DFT results

| Compound | Symmetry | System | Theory | Remark | Result | experiment |
|---|---|---|---|---|---|---|
| (11-20)-oriented BaMnWO6 surface | #149 | 10.2 Å film | SevenNet-l3i5 (machine-learned potential) | - | surface energy 0.79 J/m2 | - |
| MgSeO4 | I-4 | - | N12-SX | - | calculated smallest direct gap 6.288 eV | - |
| perovskite YGaO3 | Pnma | Cd substituting for Ga, 1 in 8 | HSE06 | - | calculated widest gap near the Fermi level 4.272 eV; calculated gap between filled and empty levels 0.659 eV; net spin moment of the cell 1 μB; largest spin moment on one atom 0.223 μB | - |
| Ta8PdPt | P-1 | - | rVV10 | doubtful: it includes the strain energy of another functional's geometry | energy of mixing from Ta4Pt and Ta4Pd in the I4/m structure -1.415 meV/atom | - |
| Ca2NiAuN | #123 | Au_Ni^×, 30-atom cell | LDA | - | density of states within about 0.4 eV of the Fermi level 0.485 states/eV per atom | - |
| Ca3SiO | #221 | - | MACE-MPA-0+D3(BJ) (machine-learned potential) | - | volume 20.9 Å³/atom | Ca3SiO (Pnma): volume = 20.98 Å³/atom (diffraction) |
| La2Ti2O7 | #12 | - | PBEsol | - | lowest optical phonon at the zone centre (negative if imaginary) 77.84 cm⁻¹ | - |
| (110)-oriented Mn2AlSi surface | #123 | 6.1 Å film | HISS | doubtful: it includes the strain energy of another functional's geometry | surface energy -0.13 J/m2 | - |
| LuSc5IrO12 | #1 | - | PBEsol | - | volume 11.4 Å³/atom | - |
| HfZr3Co4Zn2 | #5 | - | PBEsol | doubtful: it relaxed to a cell whose proportions differ from the given one's by over 8% | volume 15.2 Å³/atom | - |
| Si6C5Ge | #6 | B_C (site 3 of 5), 1 in 10 | r2SCAN+SOC | doubtful: it includes the strain energy of another functional's geometry | substitution energy 0.37 eV | - |
| Sr2Ir4ZnSn3 | #115 | - | HSE06 | - | density of states within about 0.4 eV of the Fermi level 0.329 states/eV per atom | - |